TiGeO4 [I4_1/a] by r2SCAN+D3(BJ)-ATM → V/N 9.4 Å³/atom
NbMo3CN [Imm2] by HSE06 → electronic density of states near the Fermi level (within about 0.2 eV) 0.298 states/eV per atom
Ti3MoAl2 [P4/mmm] by PBEsol (remark: without LO-TO splitting) → highest-frequency Γ mode without LO–TO splitting 330 1/cm
Na2TlPS4 [I-42m] by PBEsol → C11 52.06 GPa, C12 18.89 GPa, C13 16.91 GPa, C33 34.07 GPa, C44 4.88 GPa
ordered Zn0.25Hg0.75Te [Amm2] by r²SCAN → ρ 6.883 g/cm^3, average nearest-neighbor distance ⟨d_NN⟩ 2.745 Å, unit cell dimension a 4.570 Å, unit-cell parameter b 11.33 Å, c lattice constant 10.97 Å, Te-site bond length averaged over the 4 nearest neighbours 2.806 Å
AgHgSc2Au4Si4 [Imm2] by r²SCAN → electronic density of states near the Fermi level (within about 0.4 eV) 0.317 states/eV per atom, largest normal-mode wavenumber at the simulation cell's Brillouin-zone center 350.1 1/cm, alloy formation enthalpy from the P-6m2 parent compounds HgScAu2Si2 and AgScAu2Si2 10.50 meV/atom
LaCuO2 [P6_3/mmc], +0.5% (0001) biaxial strain by AM05 → E_strain 0.513 meV/atom, average in-plane stress (tensile positive) 0.897 GPa
CaYZn4 [F-43m] by PBEsol → electronic density of states near the Fermi level (within about 0.2 eV) 0.437 states/eV per atom, isotropic shear modulus μ (Hill approximation) 40.83 GPa, E_VRH 101.7 GPa, C11 114.3 GPa, C12 42.74 GPa, C44 44.60 GPa
BaSrAu2P2 [P-3m1] by vdW-DF2 → formation enthalpy -0.98 eV/atom
AgAlIn2 [Amm2] by r²SCAN → ρ 6.907 g/cm^3, average nearest-neighbor distance ⟨d_NN⟩ 2.716 Å, unit cell dimension a 4.295 Å, unit-cell parameter b 4.126 Å, c lattice constant 9.889 Å, Al-site bond length averaged over the 9 nearest neighbours 2.911 Å
KNaLi2Se2 [P4mm] by SevenNet-l3i5 (machine-learned potential) → lowest ω_opt(Γ) (< 0 if imaginary) 81.88 1/cm
MoRhPt2Al4 [P4mm] by PBEsol → lowest ω_opt(Γ) (< 0 if imaginary) 71.78 1/cm
rhombohedral tetraaluminium tricarbide [R-3m], +1% (10-10) biaxial strain by PET-OMAD-S (machine-learned potential) → average lattice thermal conductivity at 300 K 19.17 W/m-K, basal-plane (⊥ c) lattice thermal conductivity at T = 300 K 20.62 W/m-K, c-axis component of the lattice thermal conductivity tensor at 300 K 16.28 W/m-K, average κ_L at 300 K (isotopically pure) 19.22 W/m-K
CsSnSb [P3m1] by PBEsol → bulk modulus B_0 23 GPa
YHfRu2 [P4/mmm] by HSEsol → V/N 17.6 Å³/atom
chalcopyrite magnesium silicon diphosphide [I-42d], -2% [110] uniaxial strain by PBEsol → V/N 20.6 Å³/atom; vs measured: unstrained MgSiP2 (I-42d): volume 20.65 Å³/atom (diffraction)
Cd3ZnS3Te [R3m] by HSE06 → V/N 26.2 Å³/atom
In7PAs6 [R3m], -1% [11-20] uniaxial strain by HSE06 → calculated minimum vertical band gap 0.447 eV, E_strain 0.747 meV/atom, applied uniaxial stress (σ > 0 for tension) -0.852 GPa
RbK2I3 [P-3m1] by PBEsol → orientationally averaged effective hole mass (harmonic average) 1.009 mₑ, isotropic shear modulus μ (Hill approximation) 5.80 GPa, E_VRH 14.96 GPa, C11 19.19 GPa, C12 6.53 GPa
Ti2Mo2Se5Te3 [P3m1] by revTPSS → electronic density of states near the Fermi level (within about 0.4 eV) 0.391 states/eV per atom
LaYCo [Immm], under an applied pressure of 6 GPa by r²SCAN → V/N 23.2 Å³/atom
Hf2ZrNb6Mo3 [Cmmm] by HSE06 → calculated VBM–CBM gap 0.00 eV
CaCdCu4O6 [Pmm2], +1.5% (100) biaxial strain by r²SCAN → unit cell dimension a 4.004 Å, unit-cell parameter b 10.16 Å, c lattice constant 3.607 Å, ρ 5.685 g/cm^3, average nearest-neighbor distance ⟨d_NN⟩ 1.939 Å, longest Cu bond length in the first coordination shell 2.007 Å
Ti4Al3 [P6/mmm] by MACE-MPA-0 (machine-learned potential) → C44 52.94 GPa, polycrystalline Poisson's ratio ν (Hill average) 0.301, aggregate compressional wave velocity V_P 7.097 km/s, polycrystalline shear wave velocity 3.785 km/s, θ_D from elastic constants 495.3 K